First-principles data

Th₇Rh₃ (space group No. 186) by LAK -> ΔHf -0.6 eV/atom; vs experimental value: formation enthalpy = -757.3 kJ/mol (hexagonal, 298 K)
RbSb (space group No. 19) by r2SCAN+rVV10, corrected for spin-orbit coupling -> ΔHf -0.6 eV/atom; vs experimental value: formation enthalpy = -100 kJ/mol (298.15 K, National Bureau of Standards selected value)
inverse spinel magnesium indium sulfide (space group No. 74) by revTPSS -> ΔHf -0.9 eV/atom
A15 niobium-germanium (space group No. 223) by r²SCAN -> ΔHf -0.3 eV/atom
double perovskite Sr₂CaWO₆ (space group No. 14) by rVV10 -> ΔHf -3.0 eV/atom
Pb₄Ga₄GeS₁₂ (space group No. 114) by vdW-DF-cx -> ΔHf -0.6 eV/atom
Rb₂In₂(Te₄O₁₀)(TeO₃)₂ (space group No. 2) by optB88-vdW -> ΔHf -1.4 eV/atom
pyrite-type nickel diselenide by RPBE -> ΔHf -0.1 eV/atom; vs experimental value: formation enthalpy = -108.78 kJ/mol, or -0.37582 eV/atom
SrAl2O4 (space group P21) by PBEsol -> ΔHf -3.1 eV/atom; vs experimental value: formation enthalpy = -2338.9 kJ/mol (298 K)
orthorhombic tungsten ditelluride by BEEF-vdW -> ΔHf -0.1 eV/atom; vs experimental value: formation enthalpy = -38 kJ/mol (single crystal, 298.15 K, fluorine combustion calorimetry)
rock-salt TiC (space group Fm-3m) by r2SCAN+D3 -> ΔHf -1.0 eV/atom; vs experimental value: formation enthalpy = -184.1 kJ/mol (298.15 K, oxygen bomb calorimetry)
pyrite-type platinum diantimonide (space group No. 205) by BLYP -> ΔHf -0.4 eV/atom; vs experimental value: formation enthalpy = -159.6 kJ/mol (powder, high-temperature direct synthesis calorimetry)
EuWO4 (space group I41/a) by HSE06, corrected for spin-orbit coupling -> ΔHf -2.6 eV/atom
zinc-blende cadmium telluride by MS2 -> ΔHf -0.4 eV/atom; vs experimental value: formation enthalpy = -92.47 kJ/mol
Heusler Mn₂VGa by PBE+D3 -> ΔHf -0.3 eV/atom
zinc chromite (ZnCr₂O₄) (space group No. 227) by r2SCAN+rVV10 -> ΔHf -2.3 eV/atom; vs experimental value: formation enthalpy = -1539 kJ/mol, or -2.279 eV/atom (third-law analysis of published high-temperature equilibria)
trigonal lithium niobate by SCAN -> ΔHf -2.8 eV/atom; vs experimental value: formation enthalpy = -2.8299 eV/atom (hexagonal, 298 K)
neodymium hexaboride (NdB₆) (space group No. 221) by optB86b-vdW -> ΔHf -0.5 eV/atom; vs experimental value: formation enthalpy = -327 kJ/mol (at 298 K)
δ-yttrium dihydride by r2SCAN+rVV10 -> ΔHf -0.8 eV/atom; vs experimental value: formation enthalpy = -225 kJ/mol
CsErZnTe₃ (space group No. 63) by rVV10 -> ΔHf -1.1 eV/atom
Ce₆Si₄S₁₇ (space group No. 2) by RPBE -> ΔHf -1.4 eV/atom
Au₂HfAl (space group No. 225) by PBE -> ΔHf -0.5 eV/atom
D88 Zr₅Si₃, on the r2SCAN structure by RPA (remark: from hcp Zr) -> ΔHf -0.8 eV/atom; vs experimental value: formation enthalpy = -614.2 kJ/mol (hexagonal)
Sr₃Cr₂O₈ (space group No. 166) by r²SCAN -> ΔHf -2.7 eV/atom
CsCuZrS3 (space group Cmcm) by B3LYP -> ΔHf -1.5 eV/atom
o-Fe₇C₃ (space group No. 62) by OFR2 -> ΔHf 0.1 eV/atom
zinc-blende aluminum arsenide (space group No. 216) by PBE -> ΔHf -0.5 eV/atom; vs experimental value: formation enthalpy = -120 kJ/mol
chiolite (Na₅Al₃F₁₄) by PET-MAD (a learned potential that was trained on r2SCAN), at its own relaxed structure and not DFT's -> ΔHf -3.5 eV/atom; vs experimental value: formation enthalpy = -7581.4 kJ/mol (chiolite, single crystal, 298.15 K, solid-electrolyte emf)
KNbO3 (space group Pm-3m) by r2SCAN+D3 -> ΔHf -2.8 eV/atom; vs experimental value: KNbO3 (orthorhombic perovskite, Amm2): formation enthalpy = -1336 kJ/mol (powder, 298 K, oxide melt solution calorimetry with thermochemical cycle)
FeSO4 (space group Pnma) by BLYP -> ΔHf -1.2 eV/atom; vs experimental value: FeSO4 (phase not stated): formation enthalpy = -928.4 kJ/mol (298 K)
Fe2CoGa (space group F-43m) by B3LYP -> ΔHf 0.0 eV/atom
wurtzite cadmium selenide (space group No. 186) by LDA -> ΔHf -0.5 eV/atom; vs experimental value: formation enthalpy = -0.705 eV/atom (α (hexagonal), 298 K)